{"compound": "orthorhombic GaAlBAs3", "space_group": "C2221", "method": "r2SCAN", "cell parameter a [Å]": 5.426, "unit-cell edge length b [Å]": 16.01, "unit-cell edge length c [Å]": 5.352, "crystallographic density D_x [g/cm³]": 4.746, "average nearest-neighbor distance [Å]": 2.227}
{"compound": "rhombohedral CdZn4Se5", "space_group": "R3m", "method": "HSE06", "cell parameter a [Å]": 4.086, "unit-cell edge length c [Å]": 50.35, "crystallographic density D_x [g/cm³]": 5.261, "average nearest-neighbor distance [Å]": 2.482, "minimum distance from Cd to its nearest neighbors [Å]": 2.598, "longest center-to-vertex distance in the Cd coordination polyhedron [Å]": 2.645}
{"compound": "wurtzite BP", "space_group": "P63mc", "system": "-3% biaxial strain in the (0001) plane", "experiment": "unstrained BP (F-43m): density = 2.9 g/cm³", "method": "r2SCAN", "cell parameter a [Å]": 3.092, "unit-cell edge length c [Å]": 5.306, "crystallographic density D_x [g/cm³]": 3.159, "average nearest-neighbor distance [Å]": 1.912, "minimum distance from B to its nearest neighbors [Å]": 1.912, "longest center-to-vertex distance in the B coordination polyhedron [Å]": 1.969}
{"compound": "orthorhombic HgZnSTe", "space_group": "I212121", "system": "uniaxially strained by +1.5% along [001]", "method": "r2SCAN", "cell parameter a [Å]": 5.887, "unit-cell edge length b [Å]": 5.956, "unit-cell edge length c [Å]": 12.31, "crystallographic density D_x [g/cm³]": 6.548, "average nearest-neighbor distance [Å]": 2.498, "minimum distance from S to its nearest neighbors [Å]": 2.347}
{"compound": "tetragonal AgCu5", "space_group": "P4/mmm", "method": "r2SCAN", "cell parameter a [Å]": 2.670, "unit-cell edge length c [Å]": 10.48, "crystallographic density D_x [g/cm³]": 9.460, "average nearest-neighbor distance [Å]": 2.524, "minimum distance from Cu to its nearest neighbors [Å]": 2.493, "longest center-to-vertex distance in the Cu coordination polyhedron [Å]": 2.735}
{"compound": "rhombohedral SrSn2As2", "space_group": "R-3m", "experiment": "a = 4.201, c = 26.715 Å (295 K, powder X-ray diffraction)", "method": "PBEsol", "cell parameter a [Å]": 4.217, "unit-cell edge length c [Å]": 26.47, "crystallographic density D_x [g/cm³]": 5.802, "average nearest-neighbor distance [Å]": 2.853}
{"compound": "trigonal Ca2MgO3", "space_group": "P-3m1", "method": "HSE06", "cell parameter a [Å]": 3.265, "unit-cell edge length c [Å]": 8.014, "crystallographic density D_x [g/cm³]": 3.422, "average nearest-neighbor distance [Å]": 2.289}
{"compound": "trigonal CdZnSSe", "space_group": "P3m1", "system": "-0.8% equibiaxial strain in (0001)", "method": "HSE06", "cell parameter a [Å]": 4.060, "unit-cell edge length c [Å]": 20.24, "crystallographic density D_x [g/cm³]": 4.979, "average nearest-neighbor distance [Å]": 2.447, "minimum distance from Cd to its nearest neighbors [Å]": 2.519, "longest center-to-vertex distance in the Cd coordination polyhedron [Å]": 2.652}
{"compound": "trigonal PtNiCuAl3", "space_group": "P3m1", "system": "uniaxially strained by -1.2% along [1-100]", "method": "r2SCAN", "cell parameter a [Å]": 4.157, "unit-cell edge length c [Å]": 5.163, "crystallographic density D_x [g/cm³]": 8.479, "average nearest-neighbor distance [Å]": 2.517, "minimum distance from Pt to its nearest neighbors [Å]": 2.559, "longest center-to-vertex distance in the Pt coordination polyhedron [Å]": 2.605}
{"compound": "tetragonal Nb3Mo3N4", "space_group": "P4mm", "method": "PBEsol", "cell parameter a [Å]": 3.024, "unit-cell edge length c [Å]": 12.47, "crystallographic density D_x [g/cm³]": 9.064, "average nearest-neighbor distance [Å]": 2.148}
{"compound": "rhombohedral Al4P3Sb", "space_group": "R3m", "method": "r2SCAN", "cell parameter a [Å]": 3.987, "unit-cell edge length c [Å]": 39.27, "crystallographic density D_x [g/cm³]": 2.973, "average nearest-neighbor distance [Å]": 2.400, "minimum distance from Sb to its nearest neighbors [Å]": 2.558, "longest center-to-vertex distance in the Sb coordination polyhedron [Å]": 2.652}
{"compound": "In6GaAs3Sb4", "space_group": "Cm", "method": "r2SCAN", "cell parameter a [Å]": 19.40, "unit-cell edge length b [Å]": 4.461, "unit-cell edge length c [Å]": 10.89, "crystallographic density D_x [g/cm³]": 5.579, "average nearest-neighbor distance [Å]": 2.674, "cell angle beta (conventional cell) [degrees]": 111.8}